Calculated properties

r2SCAN gives the tetragonal AlInAu$_{2}$Te$_{4}$(110) surface (space group I$\bar{4}$) a specific surface energy of 0.20 J m⁻². r2SCAN+U gives HgFe2O4 (space group Fd-3m) a shear modulus of elasticity of 44 GPa and a Young modulus of 121 GPa. r2SCAN predicts that trigonal ThSiH$_{2}$ (space group P3m1) has a ΔH$_{f}$ of -0.34 eV per atom. In the lab, TaAlO4 (C2/m) shows a thermal conductivity of 3.9 W/(m K) (polycrystal, 94.5% dense, 298 K, laser flash with DSC heat capacity). r2SCAN predicts that tetragonal TaAlO$_{4}$ (space group I4$_{1}$md) (temperature: 300) has a largest eigenvalue of κ$_{lat}$ (r2SCAN, phonon BTE, T = 300 K) of 11.14 W/m·K, an isotope-pure κ$_{ph}$ at room temperature, averaged over directions (BTE, r2SCAN) of 10.87 W/m·K, a 4ph scattering rate Γ$_{4ph}$ normalised by the total rate for heat-carrying modes at room temperature (BTE with r2SCAN force constants) of 5.0 %, a thermal-conductivity-weighted median phonon mean free path at room temperature from r2SCAN BTE calculations of 39.4 nm, a lattice thermal conductivity along the a axis at room temperature from the Boltzmann transport equation with r2SCAN of 11.14 W/m·K and a κ$_{L}$ along b at room temperature (r2SCAN, phonon BTE) of 11.14 W/m·K.